First-principles data

CsCl-type HgMn [Pm-3m], ε_[001] = +1%, uniaxial by PBE -> DOS within ~0.4 eV of EF 0.596 states/eV per atom, largest single-site spin moment (m_max) 3.671 Bohr magnetons; vs measured: unstrained HgMn (Pm-3m): ordered moment = 3.7 μB (powder, for Mn, neutron diffraction)
HfO8Zr3 [P4/mmm] by MACE-MPA-0 (machine-learned potential) -> formation energy per atom -3.50 eV atom⁻¹
Sb8Te9 [R-3m], ε_[11-20] = +1%, uniaxial by PET-MAD-S 1.6+D3(BJ) (machine-learned potential) -> mean atomic volume 32.5 Å^3/atom; vs measured: unstrained Sb8Te9 (R-3m): volume = 31.85 Å³/atom (293 K, diffraction)
PbSnHfZrO6 [F-43m], on the lattice of PbSnHfTiO6 by PBEsol -> mean NN distance 2.162 Å, mean distance between the zirconium site and the 6 closest atoms 2.010 Å
O5PdSe2 [C2/c], (010) in-plane biaxial strain of -3%, no out-of-plane cell relaxation by HSE06@PBE -> computed minimum direct band gap 2.402 eV
WZ InP by PBE0 -> computed band gap 2.20 eV; vs measured: InP (P63mc): band gap = 1.42 eV (nanostructure, 300 K, photoluminescence)
GeSb4SnTe8 [C2/m] by rVV10 -> a 27.84 Å, lattice parameter b 4.402 Å, lattice parameter c 7.646 Å, crystallographic density Dx 6.051 g/cc, mean NN distance 3.070 Å, β (conventional cell) 95.42 degrees
Cu3Sn [P63/mmc], biaxial ε∥ = -1%, (0001) plane by LDA -> DOS within ~0.2 eV of EF 0.248 states/eV per atom, mean in-plane stress σ∥ (positive = tensile) -1.948 GPa
Hf2O16Si4SnZr [Immm], biaxial ε∥ = -2.4%, (001) plane by PET-MAD-S 1.6 (machine-learned potential) -> mean atomic volume 9.8 Å^3/atom
Eu3Ga4Si6 [P-3m1] by PBE+U -> magnetic moment per atom 1.62 μB/atom
CrGe2Hg2 [Imm2] by PBEsol -> magnetic moment per atom 0.76 μB/atom
La3YFe4O12 [Im-3m] by PBEsol -> magnetic moment per atom 0.55 μB/atom
Ga [Cmce] by LDA -> computed band gap 0.00 eV; vs measured: band gap = 0 eV (a metal, no gap)
CuZnNI [R3m] by SCAN -> DOS within ~0.2 eV of EF 0.738 states/eV per atom, average band velocity magnitude at EF 3.000 10⁵ m/s
RbSrI3 [Pnma] by PBEsol -> formation energy per atom -1.82 eV atom⁻¹
2H-CSi by GFN1-xTB (tight binding) -> ΔE relative to R3m 23.86 meV per atom
Hf2GeSiO8 [I-4], +1.5% biaxial strain in the (110) plane by PBE (remark: doubtful) -> E_strain 4.898 meV per atom
CrNbO4 [Cmmm] by PBE -> DOS within ~0.2 eV of EF 0.141 states/eV per atom, spin polarisation of the electronic states near the Fermi level 92.28 %, largest single-site spin moment (m_max) 2.951 Bohr magnetons
GeSSe [C2] by PBE+D3(BJ) -> computed band gap 1.64 eV
hcp Ag [P63/mmc] by PBEsol -> min. optical phonon freq. at Γ (imag. as negative) 73.14 cm^-1
HfO4Si [F-43m], biaxial ε∥ = +1%, (001) plane by SevenNet-l3i5 (machine-learned potential) (remark: without LO-TO splitting) -> ω_max(Γ) 1045 cm^-1; vs measured: unstrained HfO4Si (I41/amd): highest zone-centre phonon = 1022 cm⁻¹ (powder, Raman spectroscopy)
Al3As2P [P3m1] by PBE -> formation energy per atom -0.53 eV atom⁻¹
Mo2NbS8W [P-6m2], under an applied pressure of 1.5 GPa by r2SCAN+rVV10+SOC -> mean atomic volume 17.9 Å^3/atom
Ga3O6Sc [Cm] by PBEsol -> formation energy per atom -2.28 eV atom⁻¹